InBiBa₂S₅ (Cmc2₁) by HSE06 => volume 27.6 Å³ per atom [experimental value: volume 27.36 Å³/atom (293 K, diffraction)]